{"formula": "cubic Co1 Li1 Si1 Zr1", "sg": "F-43m, No. 216", "xc": "DFT-r2SCAN", "hole mass (harmonic mean over directions) [m_e]": 1.150, "shear modulus (Hill average) [GPa]": 91.59, "Young's modulus (Hill average) [GPa]": 228.8, "elastic constant C11 [GPa]": 262.7, "elastic constant C12 [GPa]": 96.70}
{"formula": "TiW3S4Se4", "sg": "P3m1", "xc": "optB88-vdW", "remark": "doubtful: it includes the strain energy of another functional's geometry", "formation energy [eV/atom]": -0.85}
{"formula": "Rb2UF6", "sg": "P-62m", "xc": "DFT-r2SCAN", "elastic constant C44 [GPa]": 17.08, "largest spin moment on one atom [μB]": 1.699, "Poisson's ratio (Hill average)": 0.309, "longitudinal speed of sound in a polycrystal [km/s]": 3.710, "transverse speed of sound in a polycrystal [km/s]": 1.952, "elastic Debye temperature [K]": 253.8}
{"formula": "tetragonal Au1 Br6 Cs2 H1", "sg": "I4/mmm, No. 139", "xc": "DFT-PBEsol", "volume [Å³/atom]": 31.8}
{"formula": "monoclinic C1 N2 Nb2 W2", "sg": "C2, No. 5", "case": "C2 order", "xc": "PET-MAD-S 1.6 (machine-learned potential)", "shear modulus (Hill average) [GPa]": 111.5, "Young's modulus (Hill average) [GPa]": 296.9, "highest zone-centre vibration of the computed cell [cm⁻¹]": 722.4, "energy relative to the Imm2 order [meV/atom]": -9.611, "Poisson's ratio (Hill average)": 0.332, "longitudinal speed of sound in a polycrystal [km/s]": 6.047}
{"formula": "hexagonal Ge1 Si1", "sg": "P-6m2, No. 187", "case": "+0.75% biaxial strain in the (10-10) plane", "xc": "TASK", "mean electron effective mass [m_e]": 0.32}
{"formula": "Ti2BiSb3", "sg": "Fmm2", "case": "-0.5% biaxial strain in the (001) plane", "xc": "DFT-PBEsol", "density of states within about 0.2 eV of the Fermi level [states/eV per atom]": 0.370, "energy relative to the unstrained cell [meV/atom]": 0.724, "mean in-plane stress, positive in tension [GPa]": -0.958}
{"formula": "tetragonal Cr1 Si2", "sg": "P4/mmm, No. 123", "xc": "MACE-MPA-0 (machine-learned potential)", "remark": "not the ground state", "lowest optical phonon at the zone centre (negative if imaginary) [cm⁻¹]": 175.0}
{"formula": "rhombohedral In3 S6 Sc1", "sg": "R-3, No. 148", "xc": "vdW-DF-cx", "calculated band gap [eV]": 1.13}
{"formula": "trigonal Eu2 O3", "sg": "P-3m1, No. 164", "case": "on the lattice of Lu2O3", "xc": "PBEsol+SOC", "density of states within about 0.2 eV of the Fermi level [states/eV per atom]": 1.621, "largest spin moment on one atom [μB]": 5.962, "largest orbital moment on one atom, in size [μB]": 0.965}
{"formula": "orthorhombic As1 B1 Mn1 O1", "sg": "Pmc21, No. 26", "case": "at 12 GPa", "xc": "DFT-PBEsol", "volume [Å³/atom]": 11.5}
{"formula": "CaWMnP2", "sg": "I-4m2", "case": "+2% uniaxial strain along [100]", "xc": "DFT-PBEsol", "volume [Å³/atom]": 16.2}
{"formula": "rhombohedral Co1 Pd2 Sc4 Zn1", "sg": "R-3m, No. 166", "xc": "DFT-HSE06", "bulk modulus [GPa]": 106}
{"formula": "rhombohedral Al1 N5 Sc4", "sg": "R-3m, No. 166", "xc": "DFT-r2SCAN", "calculated band gap [eV]": 0.54}
{"formula": "tetragonal Ge2 N4 Si1", "sg": "I-42d, No. 122", "case": "-2% uniaxial strain along [001]", "xc": "DFT-HSE06", "onset of strong absorption (10 per μm) [eV]": 6.029, "reflectance at 589 nm [%]": 12.84, "refractive index at 589 nm": 2.117, "extinction coefficient at 589 nm": 0.000, "refractive index at 193 nm": 2.645, "extinction coefficient at 193 nm": 0.239}
{"formula": "monoclinic Np1 Si2", "sg": "C2/c, No. 15", "case": "+2% biaxial strain in the (010) plane", "xc": "PET-OMat-S (machine-learned potential)", "volume [Å³/atom]": 18.7}
{"formula": "orthorhombic Ba2 Cd1 S3", "sg": "Pnma, No. 62", "case": "+3.6% shear strain between [100] and [001]", "xc": "PBEsol+D3(BJ)", "calculated band gap [eV]": 1.95}
{"formula": "NaMnAsO4", "sg": "I-4", "xc": "DFT-PBEsol", "volume [Å³/atom]": 15.6, "measured": "NaMnAsO4 (Pnma): volume 12.76 Å³/atom (diffraction)"}
{"formula": "rhombohedral Lu1 O3 Sc1", "sg": "R-3c, No. 167", "case": "on the lattice of YLuO3", "xc": "DFT-HSE06", "calculated smallest direct gap [eV]": 4.301}
{"formula": "hexagonal Au2 Mg1 Y1", "sg": "P63/mmc, No. 194", "xc": "WC", "formation energy [eV/atom]": -0.80}
{"formula": "C7H3F2N", "sg": "P21/m", "case": "at 6 GPa", "xc": "r2SCAN+D3(BJ)-ATM", "calculated smallest direct gap [eV]": 3.163}
{"formula": "KZn2I5", "sg": "C2", "xc": "AM05", "calculated band gap [eV]": 3.03}
{"formula": "half-Heusler TiPtGe", "sg": "F-43m, No. 216", "case": "+2.4% biaxial strain in the (110) plane, other dimensions held", "xc": "TASK", "hole mass (harmonic mean over directions) [m_e]": 0.561}
{"formula": "orthorhombic Ag2 Al1 Zn5", "sg": "Pbam, No. 55", "case": "+3% biaxial strain in the (010) plane", "xc": "LAK", "density of states within about 0.4 eV of the Fermi level [states/eV per atom]": 0.277}
{"formula": "tetragonal Mn2 N1 Ni1 Pt1", "sg": "P4/mmm, No. 123", "case": "at 10 GPa", "xc": "DFT-HSE06", "volume [Å³/atom]": 11.7}
{"formula": "monoclinic C16H6Cl2N4", "sg": "P21/c, No. 14", "xc": "HSE06+D3(BJ)", "calculated band gap [eV]": 2.33}
{"formula": "rhombohedral C3 Hf1 Nb3 Si1", "sg": "R3m, No. 160", "xc": "DFT (LDA)", "density of states within about 0.2 eV of the Fermi level [states/eV per atom]": 0.474}
{"formula": "HfZrSbAs", "sg": "P3m1", "xc": "DFT-PBEsol", "volume [Å³/atom]": 21.4}
{"formula": "tetragonal Al5 Ru1 Sc1", "sg": "P4/mmm, No. 123", "xc": "vdW-DF2", "density of states within about 0.2 eV of the Fermi level [states/eV per atom]": 0.405}
{"formula": "orthorhombic B6 Nb5", "sg": "Cmmm, No. 65", "xc": "DFT-r2SCAN", "longest distance from Nb to its first shell of neighbours [Å]": 2.579}
{"formula": "hexagonal Ag1 In3 Ir2 Y3", "sg": "P-62m, No. 189", "case": "at 8 GPa", "xc": "revTPSS", "volume [Å³/atom]": 19.9}
{"formula": "trigonal Ge1 Si4 Sn3", "sg": "P3m1, No. 156", "case": "-0.8% biaxial strain in the (0001) plane", "xc": "N12", "density of states within about 0.2 eV of the Fermi level [states/eV per atom]": 0.019, "energy relative to the unstrained cell [meV/atom]": 1.716, "mean in-plane stress, positive in tension [GPa]": -1.280}